HgCdGeTe4 (space group I-4)
functional: r2SCAN+rVV10
remark: without LO-TO splitting
highest Γ-point phonon frequency: 233 cm^-1

SnS (space group I4₁/amd)
functional: r2SCAN+rVV10
remark: without LO-TO splitting
highest Γ-point phonon frequency: 297 cm^-1

Ba₂Bi₂O₅ (space group P2₁/c)
functional: r²SCAN
remark: without LO-TO splitting
highest Γ-point phonon frequency: 596 cm^-1

SnBrF (space group Aem2)
functional: r2SCAN+rVV10
remark: without LO-TO splitting
highest Γ-point phonon frequency: 317 cm^-1

AuSiP (space group R3m)
functional: r2SCAN+rVV10
remark: without LO-TO splitting
highest Γ-point phonon frequency: 565 cm^-1

ordered K₀.₇Na₀.₃Cl (space group Cmmm)
functional: GGA-PBEsol
remark: without LO-TO splitting
highest Γ-point phonon frequency: 200 cm^-1

KNa₂VO₄ (space group I4̄2m)
functional: r²SCAN
remark: without LO-TO splitting
highest Γ-point phonon frequency: 832 cm^-1

CsTlMoO₄ (space group I4̄)
functional: r²SCAN
remark: without LO-TO splitting
highest Γ-point phonon frequency: 891 cm^-1

LiIn₅Te₈ (space group P4̄2m)
functional: r2SCAN+rVV10
remark: without LO-TO splitting
highest Γ-point phonon frequency: 338 cm^-1

ScAlO3 (space group R3m)
functional: r²SCAN
remark: without LO-TO splitting
highest Γ-point phonon frequency: 684 cm^-1

AgYS₂ (space group R3̄m)
functional: r²SCAN
remark: without LO-TO splitting
highest Γ-point phonon frequency: 277 cm^-1

ScAlSe3 (space group C2/m)
functional: r²SCAN
remark: without LO-TO splitting
highest Γ-point phonon frequency: 392 cm^-1

Na4LiMg2AlF12 (space group P-1)
functional: r²SCAN
remark: without LO-TO splitting
highest Γ-point phonon frequency: 625 cm^-1

thiogallate-type CdAl₂Se₄
functional: r²SCAN
remark: without LO-TO splitting
highest Γ-point phonon frequency: 373 cm^-1

AgLuS2 (space group I41md)
functional: r2SCAN+rVV10
remark: without LO-TO splitting
highest Γ-point phonon frequency: 302 cm^-1

NaPF₆ (space group P6₃22)
functional: GGA-PBEsol
remark: without LO-TO splitting
highest Γ-point phonon frequency: 857 cm^-1

BiSbS₂I₂ (space group P2₁/m)
functional: r2SCAN+rVV10
remark: without LO-TO splitting
highest Γ-point phonon frequency: 321 cm^-1

BiTeI (space group P3m1)
functional: r2SCAN+rVV10
remark: without LO-TO splitting
highest Γ-point phonon frequency: 153 cm^-1
experiment: highest zone-centre phonon 150 cm⁻¹ (trigonal layered ambient-pressure phase, single crystal, polarised Raman spectroscopy)

CsCu₂Br₃ (space group Cmcm)
functional: r²SCAN
remark: without LO-TO splitting
highest Γ-point phonon frequency: 183 cm^-1

Sr₂PbMoO₆ (space group C2/m)
functional: r²SCAN
remark: without LO-TO splitting
highest Γ-point phonon frequency: 747 cm^-1

Cs3BiBr6 (space group P21/c)
functional: r2SCAN+rVV10
remark: without LO-TO splitting
highest Γ-point phonon frequency: 159 cm^-1

Mg₂SnS₄ (space group Pnma)
functional: r²SCAN
remark: without LO-TO splitting
highest Γ-point phonon frequency: 398 cm^-1
experiment: highest zone-centre phonon 400 cm⁻¹ (Raman)

Hg₂SO₄ (space group P2/c)
functional: r2SCAN+D4
remark: without LO-TO splitting
highest Γ-point phonon frequency: 1192 cm^-1

CuPaCl₆ (space group R3̄)
functional: GGA-PBEsol
remark: without LO-TO splitting
highest Γ-point phonon frequency: 333 cm^-1

Zn(N₃)₂ (space group I4̄2d)
functional: r²SCAN
remark: without LO-TO splitting
highest Γ-point phonon frequency: 2308 cm^-1

BiCuO₂ (space group P2₁/m)
functional: GGA-PBEsol
remark: without LO-TO splitting
highest Γ-point phonon frequency: 632 cm^-1

CaPb₂F₆ (space group I4/mmm)
functional: r²SCAN
remark: without LO-TO splitting
highest Γ-point phonon frequency: 367 cm^-1

ordered SrHf₀.₅Zr₀.₅O₃ (space group P2₁/c)
functional: r²SCAN
remark: without LO-TO splitting
highest Γ-point phonon frequency: 800 cm^-1

VO2F (space group Pna21)
functional: r2SCAN+rVV10
remark: without LO-TO splitting
highest Γ-point phonon frequency: 1057 cm^-1

CsAlO2 (space group Fd-3m)
functional: r²SCAN
remark: without LO-TO splitting
highest Γ-point phonon frequency: 899 cm^-1

NaBeF₃ (space group R3̄c)
functional: r2SCAN+rVV10
remark: without LO-TO splitting
highest Γ-point phonon frequency: 1059 cm^-1

LiAl(CN₂)₂ (space group Pnnm)
functional: r2SCAN+D4
remark: without LO-TO splitting
highest Γ-point phonon frequency: 2327 cm^-1